crystal; space group; case; theory; remark; work function Φ [eV]; lab value
Mo3B2; P4/mbm; (100) surface, 9.0 Å film; LDA; -; 4.37; -
orthorhombic NiSi; Pnma; (0 0 1) facet, 5.5 Å thick; PBE; -; 4.37; NiSi (Pnma): work function 4.82 eV
ZrC; -; (110) film, about 8 Å thick, with Ti for the outermost Zr; PBE; -; 4.06; -
ScCoSn intermetallic; Fmmm; (1 1 0) facet, 6.8 Å thick; PBEsol; -; 3.62; -
NiZnAs2Te2; Pmn21; (100) surface, 6.5 Å film; r2SCAN; -; 4.57; -
Ni2GeSi; P21/m; (0 1 0) facet, 5.1 Å thick; PBE; -; 4.53; -
E-phase TiNiSi; -; (1 0 0) facet, 6.2 Å thick; LDA; -; 4.58; -
Cu3Sn intermetallic; P63/mmc; (0001) facet, 4.3 Å thick; r2SCAN; -; 4.46; -
Mn3Ir intermetallic; P63/mmc; (0001) facet, 4.0 Å thick; PBE; doubtful; 5.05; -
FeRh; -; (110) film, about 10 Å thick; revPBE; -; 4.66; -
NbMnP; Pnma; (010) surface, 7.2 Å film; PBE; -; 4.29; -
cadmium tin antimonide CdSnSb2; -; (11-20)-oriented film, around 7 Å in thickness, indices relative to the ordered structure's axes, outermost Sb exchanged for P; PBE; -; 4.80; -
WGeSi; -; (100)-oriented film, thickness ≈ 8 Å, Pt substituted for the outermost Ge; PBEsol; -; 4.93; -
L10 PtPd; -; (1 0 1) facet, 13.5 Å thick; PBE; -; 5.42; -
hafnium tantalum tin sulfide HfTaSn2S8; P2/m; atomically thin sheet, layer number N = 1; PBE+D3(BJ); -; 5.67; -
platinum germanide PtGe; -; (010)-oriented film, thickness ≈ 7 Å, Co substituted for the outermost Pt; PBEsol; -; 4.60; -
ZrSiS; P4/nmm; (1 0 0) facet, 5.3 Å thick; PBE; -; 4.52; -
PtPdSi2; P21/m; (001) surface, 12.1 Å film; PBE; -; 4.65; -
Li; Im-3m; (110) surface, 9.7 Å film; PBE; -; 3.26; Li (Im-3m): work function 2.93 eV
yttrium niobium selenide YNbSe4; P2/m; atomically thin sheet, number of layers: 2; LDA; -; 5.95; -
HFeSe2; Pnma; (1 0 0) facet, 11.9 Å thick; PBE; doubtful; 4.80; -
FeNi; R-3m; (11-20) surface, 7.6 Å film; PBE; -; 4.21; -
hafnium telluride HfTe2; -; neutral Hf monovacancy in a sheet, 36 atoms per supercell; PBEsol; -; 5.16; -
indium lead telluride InPbTe2; P4/mmm; (1 1 0) facet, 6.3 Å thick; PBEsol; -; 4.23; -
TiAl2; Cmmm; (010) surface, 18.2 Å film; PBEsol; -; 4.32; -
C40 NbSi2; -; (0001) facet, 6.6 Å thick; r2SCAN; -; 4.07; NbSi2 (P6222): work function 4.2 eV
Fe2Co intermetallic; Fmmm; (0 0 1) facet, 12.1 Å thick; PBE; -; 4.76; -
YNi intermetallic; -; (001)-oriented film, thickness ≈ 11 Å, Si substituted for the outermost Ni; PBE; -; 3.30; -
rock salt CdO; -; (0 0 1) facet, 4.7 Å thick; LDA; doubtful; 5.36; -
hexagonal Pd2Ge; P-62m; (10-10) surface, 11.6 Å film; PBEsol; -; 4.77; -
B20 CrSi; -; (0 0 1) facet, 6.8 Å thick; r2SCAN; doubtful; 4.40; CrSi (P213): work function 3.47 eV (298 K)
chromium silicide CrSi2; I4/mmm; (1 1 0) facet, 8.6 Å thick; PBE; doubtful; 4.26; CrSi2 (P6222): work function 3.78 eV